Simulation summary

| crystal | symmetry | case | functional | remark | result | experimental value |
|---|---|---|---|---|---|---|
| Cs2Ge2Cl5Br | Cmmm | - | DFT (LDA) | - | electron effective mass 0.10 electron masses | - |
| K2LiVS4 | Fddd | - | DFT (PBEsol) | - | formation energy -1.17 eV per atom | - |
| InAl2F9 | P4/mmm | - | DFT (PBEsol) | - | lattice constant a 3.846 Å; lattice constant c 11.32 Å; density 3.369 g/cm³; mean distance to the nearest neighbour 1.862 Å; shortest distance from Al to its first shell of neighbours 1.775 Å; longest distance from Al to its first shell of neighbours 1.923 Å | - |
| CaReH9 | P6_3/mmc | - | DFT (r2SCAN) | - | electron effective mass 1.49 electron masses | - |
| ZrTiNiSi3 | Amm2 | - | DFT (PBE) | - | volume 15.3 Å³ per atom | - |
| Li2GaAlO4 | C222_1 | (001)-plane biaxial strain: +1% | DFT (PBE) | - | electron effective mass 0.45 electron masses | - |
| Ga | Cmce | uniaxial strain ∥ [010]: -1.6% | DFT (r2SCAN) | - | density of states within about 0.2 eV of the Fermi level 0.202 states/eV per atom | - |
| ordered Hf0.75Zr0.25N | Cmmm | uniaxial strain ∥ [001]: +1% | DFT (PBE) | - | density of states within about 0.2 eV of the Fermi level 0.323 states/eV per atom; energy relative to the unstrained cell 1.310 meV/atom; uniaxial stress, positive in tension 3.423 GPa | - |
| HfTiN | Cmmm | uniaxial strain ∥ [010]: -1% | DFT (PBEsol) | - | density of states within about 0.2 eV of the Fermi level 0.453 states/eV per atom; energy relative to the unstrained cell 1.664 meV/atom; uniaxial stress, positive in tension -3.852 GPa | - |
| MgZn4S4Se | R3m | - | DFT (PBE) | - | electron effective mass 0.17 electron masses | - |
| Sc3C2I | P-3m1 | - | PET-OMAD-S (machine-learned potential) | - | volume 16.4 Å³ per atom | - |
| La2MnSiO6 | P-1 | - | SevenNet-l3i5 (machine-learned potential) | not the ground state | shear modulus (Hill average) 44.48 GPa; Young's modulus (Hill average) 122.0 GPa; Poisson's ratio (Hill average) 0.371; longitudinal speed of sound in a polycrystal 5.866 km/s; transverse speed of sound in a polycrystal 2.653 km/s; elastic Debye temperature 389.0 K | - |
| L10 FeNi | P4/mmm | - | vdW-DF-cx | - | density of states within about 0.2 eV of the Fermi level 0.630 states/eV per atom; mean Fermi velocity 4.587 10⁵ m/s; spin polarisation near the Fermi level -30.51 %; largest spin moment on one atom 2.554 μB; energy relative to the CsCl type structure -155.6 meV/atom | Fe0.5Ni0.5 (alloy, Fm-3m): ordered moment 2.6 μB (for Fe, neutron diffraction and magnetometry) |
| Pb4C3Ge | Cm | - | optB88-vdW | - | calculated band gap 0.00 eV | - |
| L12 Pt3Mn | - | - | PET-OMat-S (machine-learned potential) | - | lowest optical phonon at the zone centre (negative if imaginary) 112.4 cm⁻¹ | - |
| NaLaHf2O6 | Cmmm | - | DFT (PBE) | - | formation energy -3.18 eV per atom | - |
| ordered GeS0.125Se0.875 | Pm | - | r2SCAN+rVV10 | - | volume 23.4 Å³ per atom | - |
| ordered GaTe0.5Se0.5 | R3m | - | PBE+D3(BJ) | - | formation energy -0.41 eV per atom | - |
| CrF2 | P2_1/c | (100)-plane biaxial strain: +2.4% | PBE+D3(BJ) | doubtful | lowest optical phonon at the zone centre (negative if imaginary) 59.74 cm⁻¹ | - |
| TaTi4C5 | R-3m | -1.5% biaxial strain in the (0001) plane | GFN1-xTB (tight binding) | - | energy relative to the unstrained cell 7.127 meV/atom; mean in-plane stress, positive in tension -8.458 GPa | - |
| Zn5SSe3Te | Imm2 | (001)-plane biaxial strain: +1.6% | DFT (PBE) | doubtful | mean electronic relative permittivity 7.547; long-wavelength refractive index (mean over directions) 2.747 | - |
| Cd3Zn2S3Se2 | Cm | +2.25% uniaxial strain along [001], other dimensions held | optB88-vdW | - | hole mass (harmonic mean over directions) 0.243 m_e | - |
| LaYAl2O6 | P4/mmm | - | RPBE | - | calculated band gap 3.19 eV | - |
| ZnSiN2 | P3m1 | uniaxial strain ∥ [1-100]: +0.8% | HSE06@PBE | - | calculated smallest direct gap 2.178 eV | - |
| ordered Ga0.5Al0.5Ru | Fm-3m | - | DFT (r2SCAN) | - | elastic constant C44 134.2 GPa; Poisson's ratio (Hill average) 0.285; longitudinal speed of sound in a polycrystal 6.359 km/s; transverse speed of sound in a polycrystal 3.486 km/s; elastic Debye temperature 487.7 K | - |
| Ba3Au2 | R-3 | - | r2SCAN+SOC | - | calculated band gap 0.00 eV | - |
| Al4TeSe2S | P3m1 | (0001)-plane biaxial strain: -0.75% | PBE0 | - | calculated band gap 1.88 eV | - |
| hexagonal La2O3 | P-3m1 | (0001)-plane biaxial strain: +2% | DFT (PBE) | - | strain normal to the (0001) plane -2.419 % | - |
| ZrNbCN | P4/mmm | uniaxial strain ∥ [001]: -0.5% | DFT (PBEsol) | - | density of states within about 0.2 eV of the Fermi level 0.356 states/eV per atom; mean Fermi velocity 7.912 10⁵ m/s; energy relative to the unstrained cell 0.676 meV/atom; uniaxial stress, positive in tension -3.441 GPa | - |
| CaF2-type CoSi2 | - | (001)-plane biaxial strain: +0.8% | GFN1-xTB (tight binding) | - | volume 13.7 Å³ per atom | unstrained CoSi2 (Fm-3m): volume 12.87 Å³/atom (diffraction) |
| Fe6SnGe2Si3 | P3m1 | - | revPBE | - | density of states within about 0.4 eV of the Fermi level 0.843 states/eV per atom; spin polarisation near the Fermi level -58.38 %; largest spin moment on one atom 1.217 μB | - |
| SiO2 | I41/amd | - | DFT (PBEsol) | without LO-TO splitting | highest zone-center phonon 922 cm⁻¹ | SiO2 (rutile (stishovite), P42/mnm): highest zone-centre phonon 967 cm⁻¹ (Raman scattering) |